Calculated properties

Within r2SCAN+rVV10, Cs2LiCl3 [Cmcm, no. 63] is found to have a ΔH_f of -2.26 eV per atom.
Within r2SCAN+U, BaCrTeO6 [Cc, no. 9] is found to have a ΔH_f of -2.08 eV per atom.
wolframite-type MnMoO4 [P2/c] was studied in HSE06 hybrid DFT, where its ΔH_f equals -2.00 eV per atom. In the lab, MnMoO4 (monoclinic, C2/m) shows a formation enthalpy of -1191.6 kJ/mol (298 K).
(CNCl)3(CCl4) [R3] was studied in r2SCAN+rVV10, where its ΔH_f equals 0.12 eV per atom.
LiCuS [P4/nmm] was studied in r2SCAN+rVV10, where its ΔH_f equals -0.63 eV per atom.
Within r2SCAN+rVV10, NiC2N2H8(C2O4) [C2/m, no. 12] is found to have a ΔH_f of -0.63 eV per atom.
Within GGA-PBE, Li7CuO2(O2)4 [C2/m, no. 12] is found to have a ΔH_f of -1.16 eV per atom.
Within r2SCAN meta-GGA, Co2PtBe2 [I4/mmm, no. 139] is found to have a ΔH_f of -0.37 eV per atom.
Within r2SCAN meta-GGA, OII-HfO2 is found to have a ΔH_f of -3.73 eV per atom. Experimentally, HfO2 (phase not stated) has a formation enthalpy of -273.6 kcal/mol (298.15 K, combustion calorimetry).
SrO2 [C2/c, no. 15] was studied in HSE06 hybrid DFT, where its ΔH_f equals -1.93 eV per atom. Measurements on SrO2 (I4/mmm) find a formation enthalpy of -633.6 kJ/mol (298 K, Kubaschewski thermochemical tables).
KBeH3 [Pnma, no. 62] was studied in r2SCAN+rVV10, where its ΔH_f equals -0.32 eV per atom.
LaCuGa3 [I4mm, no. 107] was studied in GGA-PBE, where its ΔH_f equals -0.55 eV per atom.
Rb5Pd2Cl9 [C2/m, no. 12] was studied in r2SCAN meta-GGA, where its ΔH_f equals -1.67 eV per atom.
Within r2SCAN meta-GGA, MnCoAl2 [P4/mmm, no. 123] is found to have a ΔH_f of -0.41 eV per atom.
Within r2SCAN meta-GGA, YMgGaSi2 [P3m1, no. 156] is found to have a ΔH_f of -0.40 eV per atom.
Within r2SCAN meta-GGA, La2PtH4O2 [Cmce] is found to have a ΔH_f of -1.80 eV per atom.
Within r2SCAN meta-GGA, NbRe2Al [Fm-3m, no. 225] (spin-paired calculation) is found to have a ΔH_f of -0.23 eV per atom.
Within GGA-PBE, BaCa2FeTe4Br [I4/mcm, no. 140] is found to have a ΔH_f of -1.18 eV per atom.
Y3MgH4 [P4/mmm, no. 123] was studied in GGA-PBE, where its ΔH_f equals -0.54 eV per atom.
InOCl [Pmmn, no. 59] was studied in rev-vdW-DF2, where its ΔH_f equals -1.51 eV per atom.
CrO(OH) [Pnma, no. 62] was studied in r2SCAN+U+rVV10, where its ΔH_f equals -1.93 eV per atom. Experimentally, CrO(OH) (phase not stated) has a formation enthalpy of -1.95 eV/atom (298 K).
Within r2SCAN+rVV10, Na3Cu2SiP3 [C2/m, no. 12] is found to have a ΔH_f of -0.40 eV per atom.
BaAg2SnTe4 [I222, no. 23] was studied in r2SCAN meta-GGA, where its ΔH_f equals -0.66 eV per atom.
Within r2SCAN meta-GGA, Sr5CaPb3 [P4/nmm] is found to have a ΔH_f of -0.69 eV per atom.
Within r2SCAN+rVV10, PtPoO4 [P21212, no. 18] is found to have a ΔH_f of -0.79 eV per atom.
Within r2SCAN meta-GGA, YPdZn2 [Cmcm, no. 63] is found to have a ΔH_f of -0.62 eV per atom.
K2PdCl4 [P4/mmm, no. 123] was studied in HSE06+D3, where its ΔH_f equals -1.62 eV per atom. Measurements on it find a formation enthalpy of -1095 kJ/mol (298 K).
Within r2SCAN+U, Cs3NiO2(O2)2 [P-1] is found to have a ΔH_f of -1.10 eV per atom.
Rb2Ti4O9 [C2/m, no. 12] was studied in r2SCAN+rVV10, where its ΔH_f equals -3.16 eV per atom.
YMg2Ni [Cmcm, no. 63] was studied in GGA-PBE, where its ΔH_f equals -0.25 eV per atom.
Sr8Cu4Mn3O20 [P4/mmm] was studied in r2SCAN+rVV10, where its ΔH_f equals -2.19 eV per atom.
Within r2SCAN meta-GGA, TaON [I41md] is found to have a ΔH_f of -2.10 eV per atom.